MnVP2 (space group P-3m1) / DFT-PBEsol / density of states within about 0.2 eV of the Fermi level: 0.733 states/eV per atom / mean Fermi velocity: 2.501 10⁵ m/s / spin polarisation near the Fermi level: 9.78 % / largest spin moment on one atom: 1.389 μB
fluorite-type Al2Au, +1.5% uniaxial strain along [001], other dimensions held / PBEsol+SOC / density of states within about 0.2 eV of the Fermi level: 0.298 states/eV per atom / mean Fermi velocity: 10.31 10⁵ m/s
Ru, +2% biaxial strain in the (0001) plane, other dimensions held / GFN1-xTB (tight binding) / energy relative to the unstrained cell: 17.50 meV/atom / mean in-plane stress, positive in tension: 8.983 GPa
Cs2F12Zn3Zr (space group No. 166) / DFT-PBE / density: 4.043 g/cm³ / mean distance to the nearest neighbour: 2.132 Å / lattice constant a: 7.479 Å / lattice constant c: 19.87 Å / mean distance from the Zn site to its 4 nearest neighbours: 2.002 Å
Al2MgO6Si (space group No. 164), +3% biaxial strain in the (0001) plane / PBE+D3(BJ) / lattice constant a: 2.989 Å / lattice constant c: 13.59 Å / density: 3.196 g/cm³ / mean distance to the nearest neighbour: 1.824 Å / shortest distance from Al to its first shell of neighbours: 1.698 Å / longest distance from Al to its first shell of neighbours: 1.825 Å
CaMn2O3 (space group Cmmm) / DFT-PBE / density: 4.401 g/cm³ / mean distance to the nearest neighbour: 2.033 Å / lattice constant a: 3.923 Å / lattice constant b: 11.61 Å / lattice constant c: 3.279 Å / mean distance from the Ca site to its 8 nearest neighbours: 2.541 Å
HfN2V (space group No. 44) / DFT (r2SCAN) / calculated band gap: 0.00 eV
ordered GaP0.5As0.5 (space group No. 115), +1% biaxial strain in the (100) plane / DFT (r2SCAN) (remark: without LO-TO splitting) / highest zone-center phonon frequency: 361 cm-1
Al2As3Ga (space group No. 44), +3% biaxial strain in the (001) plane / DFT-PBEsol / hole mass (harmonic mean over directions): 0.152 m_e / energy relative to the unstrained cell: 13.07 meV/atom / mean in-plane stress, positive in tension: 2.959 GPa
Ca2FeO6Sb (space group No. 11), at 4.5 GPa / DFT-PBEsol (remark: not the ground state) / net magnetic moment: 0.46 μB/atom
2H-WSe2 (space group P63/mmc) / rVV10 / lowest optical phonon at the zone centre (negative if imaginary): 20.91 cm⁻¹
HfW2TiO8 (space group Cmmm), +1% uniaxial strain along [001] / DFT (r2SCAN) / lattice constant a: 6.665 Å / lattice constant b: 6.885 Å / lattice constant c: 5.960 Å / density: 8.767 g/cm³ / mean distance to the nearest neighbour: 1.995 Å / shortest distance from Hf to its first shell of neighbours: 2.051 Å
Be2Gd5Ru3 (space group No. 199) / PBE+U / formation energy: -0.18 eV/atom
InCuO (space group Aem2), -1% uniaxial strain along [100] / DFT (r2SCAN) / density of states within about 0.4 eV of the Fermi level: 0.161 states/eV per atom
PdPtSiSn (space group No. 26) / DFT-PBEsol / longest distance from Pt to its first shell of neighbours: 2.951 Å
AlC4Nb6Si (space group No. 187) / DFT-PBEsol / lowest optical phonon at the zone centre (negative if imaginary): 68.72 cm⁻¹
Ag3LiO2 (space group No. 166) / DFT-PBE / hole mass (harmonic mean over directions): 0.593 m_e / shear modulus (Hill average): 6.61 GPa / Young's modulus (Hill average): 19.18 GPa / elastic constant C11: 72.28 GPa / elastic constant C12: 61.21 GPa
BiSb3SeTe5 (space group No. 8), -1.5% biaxial strain in the (100) plane / PBE+D3 / energy relative to the unstrained cell: 3.359 meV/atom / mean in-plane stress, positive in tension: -1.119 GPa
vacancy-ordered double perovskite Cl6Cs2Pb (space group No. 225) / hybrid DFT (HSE06) / calculated smallest direct gap: 2.475 eV
3R-GaSe / DFT (LDA) / volume: 23.4 Å³/atom; vs observed: GaSe (P63/mmc): volume 24.24 Å³/atom (diffraction)
Al2S2Te (space group I41md) / TPSS / hole mass (harmonic mean over directions): 1.776 m_e
2H-SiC (space group P63mc) / Vashishta (force field) / volume: 10.2 Å³/atom; vs observed: volume 10.34 Å³/atom (diffraction)
BaB6 (space group Pm-3m), -3.6% biaxial strain in the (110) plane / DFT-PBEsol (remark: doubtful; without LO-TO splitting) / highest zone-center phonon frequency: 1245 cm-1
ordered In0.75Ga0.25As0.75P0.25 (space group No. 38) / r²SCAN+D3(BJ)-ATM / shear modulus (Hill average): 33.78 GPa / Young's modulus (Hill average): 86.45 GPa / Poisson's ratio (Hill average): 0.280 / Vickers hardness (empirical estimate): 5.101 GPa / longitudinal speed of sound in a polycrystal: 4.546 km/s